Computed values

cubic Zn₃Y (space group Pm3̄m, No. 221) by hybrid DFT (HSE06) => theoretical E_g 0.00 eV
tetragonal WCu₂Ni (space group I4/mmm, No. 139) by HISS => theoretical E_g 0.00 eV
trigonal HfSeTe (space group P3m1, No. 156), (0001)-plane biaxial strain: +3% by LDA (VWN) (remark: doubtful: the gap is so narrow that the bands may be crossed or inverted) => theoretical E_g 0.13 eV
MgCd2HgS4 (space group I-42m), -1% biaxial strain in the (001) plane by hybrid DFT (HSE06) => theoretical E_g 2.19 eV
trigonal In₅AlP₄As₂ (space group P3m1, No. 156) by r2SCAN+D3(BJ) => theoretical E_g 0.99 eV
orthorhombic RbBeCl₃ (space group Cmc2₁, No. 36), uniaxial strain ε = +0.8% along [001] by hybrid DFT (HSE06) => theoretical E_g 6.70 eV
Zr2Fe2Al (space group Immm) by hybrid DFT (HSE06) => theoretical E_g 0.00 eV
orthorhombic WPdPt (space group Cmcm, No. 63) by HSEsol => theoretical E_g 0.00 eV
Pt4Ni6LiAu (space group I4/mmm), on the lattice of Pt4Pd6LiAu by DFT (PBEsol) => theoretical E_g 0.00 eV
monoclinic Pt₃S₄Te₂ (space group C2/m, No. 12) by HISS => theoretical E_g 0.71 eV
K2Ag2ThS4 (space group C2/m), +1.6% uniaxial strain along [100] by hybrid DFT (HSE06) => theoretical E_g 2.43 eV
orthorhombic NiCu (space group Pmma, No. 51) by hybrid DFT (HSE06) => theoretical E_g 0.00 eV
monoclinic Rh₂Co₃Ni (space group C2/m, No. 12), uniaxial strain ε = +2% along [001] by DFT (PBEsol) => theoretical E_g 0.00 eV
cubic Zr₃GaC (space group Pm3̄m, No. 221) by HSE03 => theoretical E_g 0.00 eV
rhombohedral HfZrSnSe₆ (space group R3, No. 146) by vdW-DF-cx => theoretical E_g 0.00 eV
Pd2Cl5F3 (space group Cm), -3.6% biaxial strain in the (001) plane, other dimensions held by PBE0 (remark: doubtful) => theoretical E_g 1.96 eV
TeBr3 (space group Cm), at 2 GPa by HSE06+D3 => theoretical E_g 2.88 eV
rhombohedral AlSiSe (space group R3̄m, No. 166) by HSEsol => theoretical E_g 1.69 eV
hexagonal ScAuO₂ (space group P6₃/mmc, No. 194), (0001)-plane biaxial strain: -1% by DFT (PBEsol) => theoretical E_g 1.70 eV
rhombohedral Ta₂InC (space group R3m, No. 160), lattice parameters set to Hf₂InC values by DFT (r2SCAN) => theoretical E_g 0.00 eV
orthorhombic zinc diarsenide (ZnAs₂) (space group Pna2₁, No. 33), lattice parameters set to ZnP₂ values by DFT (PBEsol) => theoretical E_g 0.87 eV [measured: unstrained ZnAs2 (P21/c): band gap 1.05 eV (a direct gap, at an unstated temperature, from exciton absorption spectra)]
hexagonal Pt₂Ge (space group P6₃/mmc, No. 194), lattice parameters set to Ni₂Ge values by hybrid DFT (HSE06) => theoretical E_g 0.00 eV
Be4Se3O (space group P-43m), +2% uniaxial strain along [110] by SOGGA11-X => theoretical E_g 4.32 eV
tetragonal CoCuAl (space group I4mm, No. 107), uniaxial strain ε = -3.6% along [110] by HISS => theoretical E_g 0.00 eV
trigonal Ti₃C₂N (space group P3̄m1, No. 164), lattice parameters set to Zr₃C₂N values by hybrid DFT (HSE06) => theoretical E_g 0.00 eV
monoclinic Li₂Ga₂Se₃Te (space group C2, No. 5), (010)-plane biaxial strain: -2% by DFT (r2SCAN) => theoretical E_g 2.52 eV
MnPbO3 (space group R-3) by optB88-vdW => theoretical E_g 1.59 eV
tetragonal Ti₂MoNbRu₄ (space group P4/mmm, No. 123) by HSEsol+SOC => theoretical E_g 0.00 eV
H5NCl2 (space group Imm2), at 2 GPa by HSE06+D3 => theoretical E_g 7.14 eV
cubic Ca₆ZrSe₈ (space group Fm3̄m, No. 225), (001)-plane biaxial strain: -2.25%, cell clamped out of plane by hybrid DFT (HSE06) => theoretical E_g 2.45 eV
tetragonal AgCdAsO₄ (space group I4̄, No. 82), lattice parameters set to AgZnAsO₄ values by DFT (r2SCAN) => theoretical E_g 0.94 eV
TiZrSnS6 (space group Cm), -1.6% biaxial strain in the (001) plane by DFT (LDA) => theoretical E_g 0.30 eV